Simulation summary

PET-OMat-S (machine-learned potential) predicts that CoLi₆As₂ in P6̄2m has a heat of formation of -0.25 eV/atom.
PBE+U gives RhCrLiO₄ in Imma a heat of formation of -1.91 eV/atom.
r2SCAN+D3(BJ)-ATM gives Ba3Zr2Te7 in I4/mmm a heat of formation of -1.47 eV/atom.
PBE+D3(BJ) gives NbBiSe₄ in P6̄m2 a heat of formation of -0.35 eV/atom.
MACE-MPA-0 (machine-learned potential) gives Mo3NbS4Se4 in P3m1 (remark: doubtful: it includes the strain energy of another functional's geometry) a heat of formation of -0.77 eV/atom.
MS2 predicts that vanadium dioxide(R) (relaxed from P21/c) (remark: doubtful: it includes the strain energy of another functional's geometry) has a heat of formation of -2.58 eV/atom. In the lab, it shows a formation enthalpy of -713 kJ/mol (tetragonal).
AM05 gives B₃P₂Sb in P3m1 a heat of formation of -0.04 eV/atom.
DFT-PBE predicts that HGaO2 in P213 has a heat of formation of -1.43 eV/atom. In the lab, HGaO2 (Pnma) shows a formation enthalpy of -705.1 kJ/mol, or -1.827 eV/atom (powder, from solubility measurements and heat-capacity entropy).
DFT (LDA) predicts that eta-InCu₂ (remark: doubtful: it includes the strain energy of another functional's geometry) has a heat of formation of 0.10 eV/atom. Experimentally, it has a formation enthalpy of -24 kJ/mol, or -0.0829 eV/atom (η).
r2SCAN+rVV10 gives MoNbS₄ in Pm (remark: doubtful: it includes the strain energy of another functional's geometry) a heat of formation of -1.15 eV/atom.
DFT-PBE gives ZrCd in P4/nmm (remark: doubtful: it includes the strain energy of another functional's geometry) a heat of formation of -0.13 eV/atom.
PET-OMat-S (machine-learned potential) predicts that CuSbTe2 in P3m1 has a heat of formation of 0.08 eV/atom.
DFT-PBE predicts that Ge3HfSn2S9 in Cmmm (remark: doubtful: it includes the strain energy of another functional's geometry) has a heat of formation of -0.09 eV/atom.
DFT-PBE predicts that Zr₃SrBa₂O₉ in P3̄m1 has a heat of formation of -3.29 eV/atom.
DFT-r2SCAN predicts that Sn₄Ir₃Co in R3 (remark: doubtful: it includes the strain energy of another functional's geometry) has a heat of formation of 0.02 eV/atom.
DFT-PBE predicts that Ag₂AlBZrO₆ in R3m has a heat of formation of -1.90 eV/atom.
DFT-PBE gives GeHf₂N₄ in P2₁/m (remark: doubtful: it includes the strain energy of another functional's geometry) a heat of formation of -1.03 eV/atom.
WC predicts that ordered CdS₀.₆₂₅Se₀.₃₇₅ in P3m1 has a heat of formation of -0.62 eV/atom.
DFT-PBE predicts that MnNa₅O₄ in Pmn2₁ (spin-polarized, FM) has a heat of formation of -1.45 eV/atom.
DFT (LDA) gives NiLi₂H₄ in I4/mmm a heat of formation of -0.36 eV/atom.
DFT (LDA) predicts that VN (vanadium nitride) in P6₃mc (remark: doubtful: it includes the strain energy of another functional's geometry) has a heat of formation of -1.20 eV/atom. In the lab, VN (face centred cubic, Fm-3m) shows a formation enthalpy of -1.13 eV/atom.
DFT-PBE gives Mn₉Cr₃Dy₂Ge₁₂ in P2 a heat of formation of -0.27 eV/atom.
DFT-PBE gives WReVNbS₈ in Pmm2 (remark: doubtful: it includes the strain energy of another functional's geometry) a heat of formation of -0.84 eV/atom.
revTPSS predicts that D023 ZrAl3 in I4/mmm (remark: doubtful: it includes the strain energy of another functional's geometry) has a heat of formation of -0.51 eV/atom. Experiment gives ZrAl3 (I4/mmm) a formation enthalpy of -206.4 kJ/mol (D023 tetragonal (tI16), 298 K, solution calorimetry in liquid Al).